Pd3NiGe2Si2 (Pm), (001) biaxial strain, ε = +2% | MACE-MPA-0 (machine-learned potential) | volume: 15.2 A^3/atom
MnNiF4 (Cmmm) | PBE+U | volume: 12.4 A^3/atom
HfMoSi2 (Pmm2) | r2SCAN meta-GGA | volume: 16.0 A^3/atom
rock-salt indium(III) arsenide, (111) biaxial strain, ε = -0.8% | DFT (PBEsol) | volume: 22.4 A^3/atom [measured: unstrained InAs (F-43m): volume 27.79 Å³/atom (diffraction)]
gallium(III) nitride (GaN) (P-6m2) | DFT (PBEsol) | volume: 10.0 A^3/atom [measured: GaN (P63mc): volume 11.52 Å³/atom (diffraction)]
ordered ZnS0.5Te0.5 (P-4m2), (110) biaxial strain, ε = -0.75% | PET-OMAD-S (machine-learned potential) | volume: 23.2 A^3/atom
Ge3Si7 (R3m) | Tersoff (force field) | volume: 20.8 A^3/atom
InGa4As2Sb3 (I-4m2), (001) biaxial strain, ε = +1.6% | PET-OMAD-S+D3(BJ) (machine-learned potential) | volume: 26.6 A^3/atom
orthorhombic GeS (Pnma), -1.5% biaxial strain in the (100) plane | rev-vdW-DF2 | volume: 20.3 A^3/atom [measured: unstrained GeS (Pnma): volume 20.48 Å³/atom (diffraction)]
monoclinic barium bismuthate (C2/m) | r2SCAN meta-GGA | volume: 16.6 A^3/atom [measured: volume 16.42 Å³/atom (diffraction)]
Pb2SnI6 (P3m1) | rev-vdW-DF2 | volume: 41.9 A^3/atom
BiMnS3 (C2/m), (010) biaxial strain, ε = +1.5% | rev-vdW-DF2 | volume: 22.0 A^3/atom
ordered PtGe0.25Si0.75 (Pm) | PET-OMAD-S (machine-learned potential) | volume: 15.2 A^3/atom
H2HgSnO4 (Pmc2_1) | r2SCAN meta-GGA | volume: 11.1 A^3/atom
Ga3PAs2 (P3m1) | GFN1-xTB (tight binding) | volume: 23.5 A^3/atom
Ti2CN (P4/mmm), [100] axis strained uniaxially by +1% | r2SCAN meta-GGA | volume: 9.8 A^3/atom
CaSc2ZrO6 (I-42m), at a pressure of 5 GPa | DFT (PBEsol) | volume: 11.7 A^3/atom
In2GaAlN4 (P3m1) | GFN1-xTB (tight binding) | volume: 14.9 A^3/atom
PdRuCo8 (P2/m), (010) biaxial strain, ε = -1% | DFT (PBEsol) | volume: 11.1 A^3/atom
Ni4O5 (Cmcm) | LDA+U (remark: doubtful) | volume: 8.8 A^3/atom
Cd3Zn2S3Se2 (Cm), [001] axis strained uniaxially by +0.75% | DFT (PBEsol) | volume: 23.7 A^3/atom
SmPd2Ga2 (I4/mmm) | SevenNet-l3i5 (machine-learned potential) (remark: doubtful: it relaxed to a cell whose proportions differ from the given one's by over 8%) | volume: 19.2 A^3/atom [measured: volume 18.52 Å³/atom (298 K, diffraction)]
LiLaTi2O6 (I-42m), at 3 GPa | PET-OMAD-S (machine-learned potential) | volume: 11.0 A^3/atom
perovskite barium tin oxide | PBE+SOC | volume: 14.7 A^3/atom [measured: volume 13.87 Å³/atom (diffraction)]